Simulation summary

According to LDA, orthorhombic ordered W0.5Mo0.5O3 (space group Imma) (under biaxial strain of +1% in the (100) plane) has a V/N of 13.8 Å^3/atom.
At the GGA-PBEsol level, InNbC2 (space group P3m1) (P3m1 order with 38% unlike pairs) shows a V/N of 15.1 Å^3/atom.
According to PET-OMAD-S (machine-learned potential), HfZrGa (space group Ima2) has a V/N of 19.4 Å^3/atom.
According to AM05, tetragonal ClLaO (space group P4/nmm) (under biaxial strain of -1.5% in the (001) plane) has a V/N of 18.9 Å^3/atom. In the lab, unstrained ClLaO (P4/nmm) shows a volume of 19.47 Å³/atom (293 K, diffraction).
At the MACE-MPA-0 (machine-learned potential) level, trigonal Ge2Pb5Si5 (space group P3m1) (under an applied pressure of 4 GPa) shows a V/N of 25.8 Å^3/atom.
At the LDA level, orthorhombic nickel palladium germanide NiPdGe2 (space group Pmn21) (under biaxial strain of -3% in the (001) plane) shows a V/N of 14.0 Å^3/atom.
According to LDA, beta-Sb2Te3 has a V/N of 31.1 Å^3/atom. As measured, Sb2Te3 (R-3m) has a volume of 31.97 Å³/atom (302 K, diffraction).
At the LDA level, ZrSe2 (space group P42/nmc) shows a V/N of 22.8 Å^3/atom.